Simulation summary

trigonal ScInAlN3 [P-3m1, No. 164] / PBEsol / calculated band gap 0.93 eV
A15 trivanadium silicide [Pm-3n, No. 223], -1% strain applied along the [110] axis / r2SCAN / density 5.879 g/cm³ / mean distance to the nearest neighbour 2.383 Å / shortest distance from Si to its first shell of neighbours 2.609 Å / longest distance from Si to its first shell of neighbours 2.622 Å / mean transverse strain 0.416 % [measured: unstrained V3Si (A15, Pm-3n): density 5.67 g/cm³ (fast-neutron irradiated, hydrostatic weighing)]
Sc4FeRu3 [Im-3m] / MS0 / density of states within about 0.4 eV of the Fermi level 0.696 states/eV per atom / spin polarisation near the Fermi level -29.60 % / largest spin moment on one atom 2.864 μB
AlBNP [P3m1], -1.5% biaxial strain in the (0001) plane / r2SCAN / lattice constant a 3.110 Å / lattice constant c 5.327 Å / density 3.080 g/cm³ / mean distance to the nearest neighbour 1.761 Å / shortest distance from P to its first shell of neighbours 1.950 Å / longest distance from P to its first shell of neighbours 1.950 Å
tetragonal Ti2Cd [I4/mmm, No. 139] / MS0 / volume 18.1 Å³/atom [measured: volume 18.36 Å³/atom (diffraction)]
trigonal InPbS3 [P-31m, No. 162] / r2SCAN+rVV10 / formation energy -0.47 eV/atom
BaAgInGa2 [Imm2] / r2SCAN / electron-phonon coupling constant λ 0.496 / electrons' mean free path at 300 K 7.710 nm
trigonal Ba2H2O2ClBr [P3m1, No. 156] / PBEsol / calculated smallest direct gap 4.562 eV